monoclinic ordered Zn0.5Cd0.5SnO2 (No. 8), lattice fixed to that of ZnSn2GeO4 by DFT-PBEsol -> electron band mass 0.23 m_e
monoclinic Ge2N2O (No. 9), -0.5% strain applied along the [010] axis by WC -> calculated lowest direct band-gap energy E_dir 2.687 eV
CdZnIn4O8 (F-43m) by DFT-PBE -> electron band mass 0.17 m_e
monoclinic ScTaMo2 (No. 10) by PET-OMAD-S (machine-learned potential) -> frequency of the lowest Γ-point optical mode (negative values denote imaginary frequencies) 114.1 cm^-1
Pb3Zr2TiO9 (Amm2), at 6 GPa by PBE0 -> calculated band-gap energy 4.66 eV
Cu2InAlO4 (C2/m), -1% biaxial strain in the (001) plane by DFT-r2SCAN -> energy relative to the unstrained structure 2.295 meV per atom, average in-plane normal stress (+ tensile, − compressive) -3.130 GPa
double perovskite LiLa2RuO6, +1.5% strain applied along the [010] axis by DFT-PBE (remark: not the ground state) -> cell volume per atom 12.7 Å^3/atom; vs measured: unstrained LiLa2RuO6 (P21/c): volume 12.20 Å³/atom (diffraction)
tetragonal ordered Ga0.5Al0.5N (No. 123), lattice fixed to that of ScAlN2 by PBEsol0 -> calculated band-gap energy 2.28 eV
ScBCO, free-standing 2D crystal by DFT-HSE06 -> calculated lowest direct band-gap energy E_dir 1.201 eV
rhombohedral Al4NPAs2 (No. 160) by PET-OMAD-S (machine-learned potential) -> modulus of rigidity (Hill average) 29.66 GPa, Young's modulus (Voigt–Reuss–Hill average) 79.84 GPa, elastic constant C11 116.9 GPa, elastic constant C12 77.37 GPa, elastic constant C13 52.20 GPa, elastic constant C33 183.9 GPa
tetragonal SrPbSn2O6 (No. 121), under uniaxial strain of -1.5% in the [110] direction, other dimensions fixed by DFT-PBE -> electron band mass 0.44 m_e
tetragonal BaFe2S4 (No. 87) by DFT-PBE -> calculated band-gap energy 0.00 eV
tetragonal InGa2N3 (No. 119) by DFT-PBEsol -> electron band mass 0.08 m_e
PrAu2Cd (Fm-3m), +2.25% biaxial strain in the (001) plane by MACE-MPA-0 (machine-learned potential) (remark: not the ground state) -> energy relative to the unstrained structure 4.754 meV per atom, average in-plane normal stress (+ tensile, − compressive) 1.500 GPa
trigonal ordered W0.25Mo0.75S0.75Se1.25 (No. 156), (0001) biaxial strain, ε = +2.4% by PBE+D3(BJ) -> electron band mass 0.77 m_e
hexagonal AuBSi (No. 194) by TPSS -> electronic density of states near the Fermi level (within about 0.2 eV) 0.158 states/eV per atom
monoclinic ordered Ge0.25Si0.75O2 (No. 12), (100) biaxial strain, ε = +0.75% by DFT (LDA) -> harmonic mean of the directional hole effective masses 1.264 m_e
trigonal ordered W0.5Mo0.5SeTe (No. 156) by GW (G0W0@PBE) (remark: doubtful) -> calculated lowest direct band-gap energy E_dir 1.693 eV
orthorhombic Ta3CN2 (No. 38) by DFT-PBEsol -> D_calc 14.86 g cm⁻³, average nearest-neighbor distance 2.215 Å
tetragonal thallium monosulfide (No. 140) by DFT-PBEsol (remark: doubtful) -> one-third of the trace of the high-frequency dielectric tensor 10.10, mean long-wavelength refractive index 3.177
cubic germanium telluride by PET-OMat-S (machine-learned potential) -> bulk modulus K 36 GPa; vs measured: GeTe (R3m): bulk modulus 36.7 GPa (resonant ultrasound spectroscopy at room temperature)
CuNiF4 (Cmmm), +3% uniaxial strain along [100], other dimensions held by DFT-PBE (remark: doubtful) -> magnetization M 0.17 μ_B/atom
platinum disulfide, free-standing 2D crystal by DFT-PBEsol -> electron affinity 4.66 eV
cubic MnZn4 (No. 229), -1% strain applied along the [001] axis by DFT-PBE (remark: not the ground state; doubtful) -> electronic density of states near the Fermi level (within about 0.4 eV) 0.721 states/eV per atom